{"formula": "MnFe2Ni3", "sg": "Amm2, orthorhombic", "xc": "DFT (PBEsol)", "bulk modulus K [GPa]": 133}
{"formula": "ordered Mg0.5Hg0.5Te0.75Se0.25", "sg": "Pm, monoclinic", "xc": "DFT (PBEsol)", "bulk modulus K [GPa]": 41}
{"formula": "BaCoRhGe2", "sg": "I-4m2, tetragonal", "xc": "PET-OMat-S (machine-learned potential)", "bulk modulus K [GPa]": 61}
{"formula": "Cr3GaC", "sg": "Cmcm, orthorhombic", "xc": "DFT (PBEsol)", "bulk modulus K [GPa]": 193}
{"formula": "Cu2CdSnSe3Te", "sg": "Cm, monoclinic", "xc": "DFT (PBEsol)", "bulk modulus K [GPa]": 59}
{"formula": "Pt6Ni5Zn", "sg": "Immm, orthorhombic", "xc": "DFT (PBEsol)", "bulk modulus K [GPa]": 241}
{"formula": "InGa2N2As", "sg": "P3m1, trigonal", "xc": "SevenNet-l3i5 (machine-learned potential)", "bulk modulus K [GPa]": 91}
{"formula": "TiHf2NbO8", "sg": "Cmmm, orthorhombic", "xc": "DFT (PBEsol)", "bulk modulus K [GPa]": 219}
{"formula": "Na4InRh3Se8", "sg": "R-3m, rhombohedral", "xc": "PET-OMat-S (machine-learned potential)", "bulk modulus K [GPa]": 50}
{"formula": "SnGePb3Si3", "sg": "Cm, monoclinic", "xc": "PET-OMAD-S (machine-learned potential)", "bulk modulus K [GPa]": 46}
{"formula": "FeCoNi4", "sg": "P3m1, trigonal", "xc": "PET-OMat-S (machine-learned potential)", "bulk modulus K [GPa]": 178}
{"formula": "Ga3Al2BAs6", "sg": "C2, monoclinic", "xc": "PET-MAD-S 1.6 (machine-learned potential)", "bulk modulus K [GPa]": 74}
{"formula": "ordered In0.25Ga0.75As0.5Sb0.5", "sg": "Cmm2, orthorhombic", "xc": "DFT (PBEsol)", "bulk modulus K [GPa]": 56}
{"formula": "MgZr3Ti2", "sg": "P4/mmm, tetragonal", "xc": "DFT (PBEsol)", "bulk modulus K [GPa]": 83}
{"formula": "VFe4S4", "sg": "I4/m", "xc": "MACE-MPA-0 (machine-learned potential)", "bulk modulus K [GPa]": 49}
{"formula": "barium chromate(VI)", "sg": "Cmcm, orthorhombic", "xc": "PET-MAD-S 1.6 (machine-learned potential)", "bulk modulus K [GPa]": 45, "experiment": "BaCrO4 (Pnma): bulk modulus 53 GPa (high-pressure X-ray diffraction in methanol-ethanol)"}